Simulation summary

1. Mg3In2Si3O12 in Pnma: DFT (PBEsol) mean atomic volume 11.6 A^3/atom
2. YIn3Se6 in R3, no. 146: DFT (r2SCAN) mean atomic volume 26.6 A^3/atom
3. SiSe2 in Pna21, no. 33: DFT (r2SCAN) net spin moment 0.00 Bohr magnetons per atom
4. CsLa2Y2Te5 in R-3m, no. 166: r2SCAN+rVV10 mean atomic volume 34.7 A^3/atom
5. KSc8B12 in Pmma, no. 51: r2SCAN+rVV10 calculated energy band gap 0.00 eV
6. Mo3Ir in Pm-3n, no. 223: DFT (PBEsol) mean atomic volume 15.1 A^3/atom
7. GdFeO3-type BiRhO3: hybrid DFT (HSE06) mean atomic volume 12.0 A^3/atom
8. RbSbOF4 in P4/m, no. 83: r2SCAN+rVV10 ρ 4.23 g/cm^3, cohesive energy E_c 4.03 eV per atom
9. Ba2Ti2Si3O12 in P213: hybrid DFT (HSE06) E_f -3.10 eV per atom
10. Mg5PtV12O36 in P-1, no. 2: DFT (r2SCAN) net spin moment 0.00 Bohr magnetons per atom
11. ordered Sr0.4Ca0.6F2 in R-3m, no. 166: DFT (r2SCAN) net spin moment 0.00 Bohr magnetons per atom
12. LiInHf2S6 (112) surface in I41/amd, no. 141: r2SCAN+rVV10 surface energy per unit area 0.67 J/m²
13. normal spinel Mg2TiO4: r2SCAN, harmonic lowest Γ-point optical phonon frequency (r2SCAN, negative if imaginary) 208 cm^-1, r2SCAN maximum zone-center phonon frequency without the nonanalytic correction 781 cm^-1, lowest cell-doubling phonon frequency (r2SCAN, negative if imaginary) 148 cm^-1, largest imaginary phonon frequency (r2SCAN, given as negative, 0 if none) 0 cm^-1, highest frequency in the r²SCAN phonon dispersion 833 cm^-1, average phonon frequency (r2SCAN) 410 cm^-1 [measured: Mg2TiO4 (alloy, Fd-3m): highest zone-centre phonon 728 cm⁻¹ (Raman spectroscopy)]
14. hcp Fe (0001) surface: RPBE DFT-RPBE adsorption energy E_ads of H -0.61 eV, DFT-RPBE adsorption energy E_ads of N -0.99 eV, ΔE_H* − ΔE_N* (RPBE) 0.38 eV
15. Zr3TaC4 (201) surface in Cmmm, no. 65: DFT (r2SCAN) vacuum work function 3.53 eV
16. RbSc4Zr3N8 in P2/m, no. 10: DFT (r2SCAN) net spin moment 0.00 Bohr magnetons per atom
17. MgHf7O6N6 in Pa-3: hybrid DFT (HSE06) calculated energy band gap 3.23 eV
18. Ti3H in P-3m1, no. 164: DFT (r2SCAN) net spin moment 0.00 Bohr magnetons per atom
19. WO3 in R3c, (01-12) surface: DFT (r2SCAN) surface energy per unit area 0.48 J/m²
20. KLiPt3Zn2Al3 in P4/nmm: r2SCAN+rVV10 mean atomic volume 17.9 A^3/atom
21. Zn2BeTe3 in Cmc21, no. 36: r2SCAN+rVV10 modulus of rigidity 30 GPa, E 75 GPa
22. PdSb32O47 in P1, no. 1: r2SCANh mean atomic volume 17.3 A^3/atom
23. Tb3AsSe3 in I4132, no. 214: r2SCAN+rVV10 ρ 6.77 g/cm^3
24. La4Ti3O12 in P21/c, no. 14: DFT (r2SCAN) K_0 103 GPa